Simulation summary

* enargite (Cu3AsS4), (001) in-plane biaxial strain of +1.5%: PBE+D3(BJ) calculated energy band gap 0.00 eV; vs experiment: unstrained Cu3AsS4 (Pmn21): band gap = 1.28 eV (powder, diffuse reflectance absorption edge)
* BiBr (space group C2/m): rev-vdW-DF2 electron effective mass 0.18 m0
* Sn2GeSi3N8 (space group Pm), +2.25% biaxial strain in the (001) plane: GGA-PBEsol electron effective mass 0.30 m0
* cubic double perovskite WZnBa2O6, uniaxial strain ε = -1.2% along [110]: PET-MAD-S 1.6+D3(BJ) (machine-learned potential) strain energy E_s 1.149 meV per atom, tension-positive uniaxial stress -2.317 GPa
* PbPSe3 (space group No. 14): revPBE (remark: doubtful: it includes the strain energy of another functional's geometry) enthalpy of formation -0.26 eV per atom
* Au4Cr (space group No. 87), opposite spins on successive (110) layers: GGA-PBEsol (remark: doubtful: it includes the strain energy of another functional's geometry) E − E(FM start) -69.46 meV per Cr atom
* ZnMg2Cl6 (space group No. 12): PBE0@PBE calculated minimum direct energy gap 6.970 eV
* Ti2AuScO6 (space group No. 121): optB88-vdW enthalpy of formation -2.80 eV per atom
* rock-salt HfN (space group No. 225): GGA-PBE theoretical density 13.62 g/cm^3, average nearest-neighbor distance ⟨d_NN⟩ 2.272 Å, unit cell dimension a 4.544 Å, mean bond length between the Hf site and its 6 nearest neighbours 2.272 Å; vs experiment: density = 14 g/cm³ (theoretical density), a = 4.518 Å (fcc)
* fluorite-type CuAl2, (001) in-plane biaxial strain of -1%: EAM (force field) (remark: without LO-TO splitting) highest optical phonon frequency at Γ 336 cm^-1
* Hg6SSe5 (space group No. 8), with the lattice vectors of Cd6SSe5: r²SCAN average nearest-neighbor distance ⟨d_NN⟩ 2.612 Å, mean bond length between the Hg site and its 4 nearest neighbours 2.641 Å
* SnLaLi2 (space group No. 225): RPBE+D3 calculated energy band gap 0.00 eV
* AlGa2BN4 (space group No. 6): GGA-PBEsol calculated minimum direct energy gap 2.899 eV
* β-HgS: SCAN (remark: without LO-TO splitting) highest optical phonon frequency at Γ 145 cm^-1; vs experiment: HgS (F-43m): highest zone-centre phonon = 177 cm⁻¹ (film, optical spectra)
* wurtzite AlAs (space group No. 186), uniaxial strain ε = -2.4% along [11-20]: GGA-PBEsol unit cell dimension a 4.009 Å, c-axis length 6.613 Å, theoretical density 3.738 g/cm^3, average nearest-neighbor distance ⟨d_NN⟩ 2.441 Å, shortest As–X distance (X in the first shell) 2.441 Å, first-shell As bond distance (max.) 2.464 Å; vs experiment: unstrained AlAs (zincblende, F-43m): density = 3.76 g/cm³
* CdZnSn2O6 (space group R3): PBE+D3 m_h* (harmonic average over directions) 2.530 m0